Simulation summary

r2SCAN0 run on Ta₄CaO₁₁ in P6₃22 finished: computed E_g (direct) = 6.35 eV; vs experimental value: band gap = 4.4 eV (powder)
r2SCANh run on γ-CsPbI3 in Pnma, on the r2SCAN+rVV10 structure finished: computed E_g (direct) = 2.50 eV
r2SCANh run on T′-Nd2CuO4 in I4/mmm (remark: 4f levels left out) finished: computed E_g (direct) = 2.12 eV
PBE0 run on scheelite lithium yttrium fluoride, based on the r2SCAN crystal structure finished: computed E_g (direct) = 11.10 eV; vs experimental value: band gap = 10.0 eV (scheelite)